Crystal  Space group  System  Method  Volume [Å³ per atom]  experiment
KBi2TaO6  P4mm  -  r2SCAN  15.6  -
AlIn₂GaO₆  R3, No. 146  -4.5% biaxial strain in the (0001) plane  MACE-MPA-0 (machine-learned potential)  10.6  -
MgSiO3  C2/m  +3% biaxial strain in the (100) plane  MACE-MPA-0 (machine-learned potential)  10.7  unstrained MgSiO3 (Pbca): volume 10.42 Å³/atom (diffraction)
CuSe (cupric selenide)  Fm3̄m, No. 225  -  MACE-MPA-0 (machine-learned potential)  17.1  CuSe (P63/mmc): volume 19.31 Å³/atom (diffraction)
Ga₄PAs₂Sb  Cm, No. 8  -  GFN1-xTB (tight binding)  24.8  -
In (indium metal)  I4₁/amd, No. 141  -  PET-OMat-S (machine-learned potential)  28.6  In (I4/mmm): volume 26.14 Å³/atom (diffraction)
AuBe  P2₁3, No. 198  -  TPSS  12.9  volume 12.71 Å³/atom (diffraction)
Nd₃Co₂Ge₃  Cmcm, No. 63  -  PBE  20.9  -